Simulation summary

ordered YTa0.5Nb0.5O4 (No. 82), superlattice with a 1 + 1 repeat
functional: mBEEF
m_h* (harmonic average over directions): 2.189 m_0
median photon energy of the optical transitions: 8.912 eV

HfZrCS (No. 187)
functional: PBEsol
average DOS within approximately ±0.4 eV of the Fermi level: 0.212 states/eV per atom

ZrCd6 (Fm-3m)
functional: HSE06
average DOS within approximately ±0.4 eV of the Fermi level: 0.635 states/eV per atom

Sr2MnZnO2SeS (No. 156), superlattice with a 1 + 1 repeat
functional: WC
magnetic moment: 0.6 μ_B/atom

ordered Mo0.5W0.5Si0.5Ge1.5 (No. 38), superlattice with a 1 + 1 repeat
functional: HSE06
average DOS within approximately ±0.4 eV of the Fermi level: 0.105 states/eV per atom
G_VRH: 176.3 GPa
Young's modulus E in the Hill approximation: 410.4 GPa
highest zone-center phonon frequency of the computed cell: 361.4 1/cm
Hill-averaged Poisson ratio: 0.164
polycrystalline P-wave velocity: 6.609 km s⁻¹

Sc4Ag2MgCu (No. 12), superlattice with a 2 + 2 repeat
functional: r2SCAN
average volume per atom: 20 Å³/atom

chalcopyrite copper indium sulfide (No. 122)
functional: r2SCAN
average volume per atom: 21 Å³/atom
experiment: volume 21.20 Å³/atom (diffraction)

Ni2Zn2Ge (P-3m1)
functional: r2SCAN
lattice parameter a: 3.946 Å
lattice parameter c: 4.983 Å
mass density: 7.928 g/cm^3
⟨d_NN⟩: 2.410 Å
avg. distance from Ni to its 11 NNs: 2.517 Å

Nb2NiPtGe2 (No. 14), superlattice with a 2 + 2 repeat
functional: PET-OMat-S (machine-learned potential)
K_0: 192 GPa

NiIr2Si2 (No. 164)
functional: r2SCAN
average volume per atom: 13 Å³/atom

Mn2Ga2Se5, 2D slab, double layer, interlayer rotation 180°, Se over a subsurface Se site
functional: r2SCAN+rVV10
average DOS within approximately ±0.2 eV of the Fermi level: 0.056 states/eV per atom
maximum local spin moment: 4.525 μB
adhesion energy between the two layers: 0.261 J/m^2

SrAuSn2 (No. 63)
functional: WC
average DOS within approximately ±0.4 eV of the Fermi level: 0.346 states/eV per atom

M'-YTaO4 (P2/c)
functional: r2SCAN
enthalpy of formation: -3.6 eV atom⁻¹
experiment: formation enthalpy -2067 kJ/mol (M' monoclinic, powder, 298 K, oxide melt solution calorimetry with literature oxide enthalpies)

Ni6SnSb (No. 225), superlattice with a 1 + 1 repeat
functional: r2SCAN
enthalpy of formation: -0.1 eV atom⁻¹

Ti2CdAu (No. 99), superlattice with a 1 + 1 repeat
functional: r2SCAN
average volume per atom: 18 Å³/atom

zinc metastannate, 2D slab, double layer, interlayer rotation 180°, O over a subsurface O site
functional: LDA
theoretical electronic band gap: 0.0 eV